Measurements on KMgF3 (Pm-3m) find a refractive index of 1.404 (at 632.8 nm). At the RPBE level, perovskite potassium trifluoromagnesate (remark: of the electrons alone, at long wavelengths) shows an optical index n of 1.42 and a birefringence magnitude of 0.000.

At the r²SCAN+D4 level, monoclinic Na7Co2O6 in C2/c (remark: in its own antiferromagnetic order) shows a magnetization M of 0.00 μ_B/atom.

When InCl (P213) is measured, the formation enthalpy is -186.2 kJ/mol (298.15 K). At the revPBE level, alpha-indium monochloride in P213 (remark: it relaxed far from the starting structure) shows a formation energy per atom of -0.84 eV per atom.

In the lab, MgB4 (Pnma) shows a = 5.464, b = 4.428, c = 7.472 Å (diffraction, on the paper's own axes). According to PBEsol, orthorhombic MgB4 (magnesium tetraboride) in Pnma has an a of 5.436 Å, a b of 4.380 Å and a unit cell dimension c of 7.418 Å.

According to r2SCAN, cubic trihafnium tetranitride in I-43d has a C33 of 424 GPa, a C44 of 115 GPa and a C66 of 115 GPa.

Measurements on Ba2SmInSe5 (Cmc21) find a volume of 29.67 Å³/atom (153 K, diffraction). At the PBE level, orthorhombic Ba2SmInSe5 in Cmc21 shows a volume per atom of 31.2 Å³/atom.

Measurements on Be2SiO4 (R-3) find a refractive index of 1.654 (phenacite, at 589 nm, single listed index) and a size of the birefringence of 0.016 (phenakite, single crystal, at 589 nm). At the revPBE level, Be2SiO4 in R-3 (remark: of the electrons alone, at long wavelengths) shows an optical index n of 1.69 and a birefringence magnitude of 0.0166.

When ThO2 (Fm-3m) is measured, a = 5.59 Å (cubic). At the PBE level, fluorite thorium(IV) oxide shows an a of 5.620 Å.

Experimentally, Pb2V2O5(SeO3)2 (triclinic) has a band gap of 2.39 eV. At the r²SCAN0 level, triclinic Pb2V2O5(SeO3)2 in P-1 (geometry: r2SCAN) shows a calculated band gap Eg of 4.58 eV.

Experiment gives NiB (Cmcm) a volume of 8.02 Å³/atom (diffraction). According to r2SCAN, NiB in Cmcm has a volume per atom of 7.9 Å³/atom.

In experiments on CsMnBr3 (P63/mmc), a = 7.618, c = 6.519 Å (powder X-ray diffraction). According to vdW-DF2, CsMnBr3 in P63/mmc has an a of 7.808 Å and a unit cell dimension c of 6.624 Å.

Experimentally, BaGd2ZnO5 (Pnma) has a static permittivity of 17.2 (ceramic, at 9.8 GHz). At the HSEsol level, BaGd2ZnO5 in Pnma shows a total (electronic + ionic) dielectric constant of 21.0.

According to revPBE+D3, trigonal BiTeI (bismuth tellurium iodide) in P3m1 has a total (electronic + ionic) dielectric constant of 27.6.

Experiment gives Li2CO3 (C2/c) a formation enthalpy of -1215 kJ/mol (monoclinic, 298 K). According to vdW-DF-cx, zabuyelite (dilithium carbonate) has a formation energy per atom of -1.96 eV per atom.

Measurements on CoP (Pnma) find a volume of 11.66 Å³/atom (diffraction). At the HSE06 level, orthorhombic cobalt monophosphide shows a volume per atom of 11.1 Å³/atom.

In the lab, NbS2Cl2 (C2/m) shows a volume of 21.75 Å³/atom (diffraction). At the B3LYP level, monoclinic NbS2Cl2 in C2/m (remark: it relaxed far from the starting structure) shows a volume per atom of 38.3 Å³/atom.